First-principles data

1. Ag3Cu3P2S8 [P1, triclinic], point defect Co_Cu (site 2 of 3), sublattice concentration 1/6: HSE06 theoretical maximum bandgap in the neighbourhood of the Fermi energy 1.857 eV, theoretical HOMO-LUMO gap 1.857 eV, M_tot per cell 2 Bohr magnetons, largest local magnetic moment (spin contribution) 1.897 Bohr magnetons; vs observed: undoped Ag1.5Cu1.5PS4 (alloy, Pmn21): band gap = 2.37 eV (diffuse reflectance)
2. rubidium potassium gold phosphide (RbKAuP) [Ama2, orthorhombic], point defect S_P, sublattice concentration 1/8: r²SCAN theoretical maximum bandgap in the neighbourhood of the Fermi energy 1.031 eV, theoretical HOMO-LUMO gap 0.000 eV